Simulation summary

We ran DFT-PBEsol on CuAg2Co (P2/m, #10) (+0.8% biaxial strain in the (010) plane) and found that its net spin moment is 0.40 μ_B/atom.
When Li6F5Br (P2/m, #10) (at 2 GPa) is calculated with DFT (LDA), the electron band mass is 0.75 m_0.
We ran DFT-r2SCAN on Ga2GeSiO7 (Cm, #8) (remark: doubtful) and found that its orientationally averaged effective hole mass (harmonic average) is 2.114 m_0.
We ran DFT-PBE on In3GaSe4 (I422) (at 0.5 GPa) and found that its cell parameter a is 7.973 Å, its c is 6.798 Å, its ρ_calc is 5.610 g/cm3, its nearest-neighbor distance averaged over all atoms is 2.826 Å and its average of the 2 shortest interatomic distances from the Se site is 2.638 Å.
When Co (Fm-3m, #225) is calculated with LAK, the volume per atom is 11.6 Å^3/atom. When Co (Fm-3m) is measured, the volume is 11.13 Å³/atom (diffraction).
When Bi2LiNaO6 (R3, #146) is calculated with DFT-r2SCAN (remark: doubtful: it includes the strain energy of another functional's geometry), the E_form is -1.30 eV atom⁻¹.
When HfSnS4 (Cmmm) is calculated with DFT-PBE, the volume per atom is 23.4 Å^3/atom.
When a 2D form of BiInPBr is calculated with DFT-PBEsol, the nearest-neighbor distance averaged over all atoms is 2.805 Å, the distance between the outermost atomic planes is 4.882 Å, the cell parameter a is 4.006 Å and the average of the 3 shortest interatomic distances from the Br site is 2.884 Å.
We ran HSEsol on HfI4 (P2/c, #13) and found that its theoretical smallest direct gap is 2.838 eV.
When GaInNAs (R3m, #160) is calculated with DFT-PBE, the wavenumber of the lowest-lying optical phonon at the Brillouin zone centre (negative if imaginary) is 49.90 cm⁻¹.
We ran RPBE on cubic ZrBaO3 (Pm-3m, #221) (+2% uniaxial strain along [111], other dimensions held) and found that its E_strain is 4.320 meV per atom and its uniaxial stress (+ tensile, − compressive) is 4.732 GPa.
We ran PBE+D3(BJ) on AlB5P6 (Amm2, #38) (at 4 GPa) and found that its theoretical energy band gap is 0.00 eV.
When rutile TiO2 (P42/mnm, #136) (-1.2% biaxial strain in the (110) plane) is calculated with DFT-PBEsol, the orientationally averaged effective hole mass (harmonic average) is 3.830 m_0. Experiment gives unstrained TiO2 (anatase, I41/amd) a hole mass of 0.8 m_e.
When perovskite VSrO3 (+1% biaxial strain in the (111) plane, other dimensions held) is calculated with DFT-PBEsol, the net spin moment is 0.00 μ_B/atom.
We ran DFT-PBE on TiS2 (P63mc) and found that its density of states N(E) averaged over approximately EF ± 0.2 eV is 0.181 states/eV per atom.
We ran DFT-PBEsol on a sheet of BiSbSe2Te and found that its VBM depth below vacuum is 5.60 eV.
When NiBe12 (I4/mmm, #139) is calculated with PET-OMat-S (machine-learned potential), the E_form is -0.04 eV atom⁻¹.
When ZnCdH2F2 (Cmmm, #65) (at 15 GPa) is calculated with GLLB-SC, the theoretical smallest direct gap is 1.987 eV.
We ran DFT-r2SCAN on B35 FeGe (no spin) (remark: doubtful: it includes the strain energy of another functional's geometry) and found that its ΔE relative to the FM-initialized calculation is 527.9 meV per Fe atom.
When rutile NiF2 (+1.6% biaxial strain in the (001) plane, other dimensions held) is calculated with PBE+U, the net spin moment is 0.00 μ_B/atom.
We ran DFT-r2SCAN on cubic Laves phase V2Ta (on the lattice of HfV2) and found that its nearest-neighbor distance averaged over all atoms is 2.726 Å and its average of the 16 shortest interatomic distances from the Ta site is 3.056 Å.
We ran PBE+D3(BJ) on SnCuO2 (P4mm, #99) and found that its volume per atom is 15.1 Å^3/atom.
We ran DFT-PBE on β-Mg3As2 (P-3m1) and found that its GH is 22.86 GPa, its isotropic Young's modulus in the Voigt–Reuss–Hill (VRH) scheme is 60.02 GPa, its C11 is 96.92 GPa, its C12 is 45.94 GPa and its C13 is 26.99 GPa.
When rhombohedral Cr2Se3 (-1.2% biaxial strain in the (0001) plane) is calculated with DFT-r2SCAN, the maximum local spin moment is 3.246 μ_B. As measured, unstrained Cr2Se3 (R-3) has an ordered moment of 2.6 μB (for Cr, 6.5 K, quoted from the magnetic structure study of Adachi et al.).
When rock-salt ZrN (Fm-3m) is calculated with DFT-PBE, the density of states N(E) averaged over approximately EF ± 0.2 eV is 0.341 states/eV per atom and the avg. Fermi velocity vF is 10.00 10⁵ m/s.
When Mo3WSe3Te5 (Pm, #6) (+1.5% biaxial strain in the (001) plane) is calculated with DFT-PBE, the theoretical energy band gap is 0.00 eV.
We ran MACE-MPA-0 (machine-learned potential) on double perovskite InAgCs2F6 (+1.5% uniaxial strain along [001]) and found that its volume per atom is 19.9 Å^3/atom.
We ran DFT-PBE on NbTaNa2O6 (C2/c, #15) and found that its orientationally averaged effective hole mass (harmonic average) is 2.463 m_0.
We ran PBE0 on BaPbZrSnO6 (F-43m) and found that its theoretical energy band gap is 5.17 eV.
When rutile SnO2 (+2% biaxial strain in the (110) plane, other dimensions held) is calculated with r²SCAN+SOC, the theoretical smallest direct gap is 1.300 eV. Experimentally, unstrained SnO2 (rutile, P42/mnm) has a band gap of 3.5 eV.
We ran DFT-PBE on V2Cl (C222, #21) and found that its volume per atom is 15.1 Å^3/atom.
When cubic perovskite SnSrO3 is calculated with DFT-PBEsol, the ρ_calc is 6.306 g/cm3, the nearest-neighbor distance averaged over all atoms is 2.199 Å, the cell parameter a is 4.061 Å and the average of the 6 shortest interatomic distances from the Sn site is 2.031 Å. When SnSrO3 (perovskite, Pnma) is measured, the density is 6.434 g/cm³ (from unit-cell volume).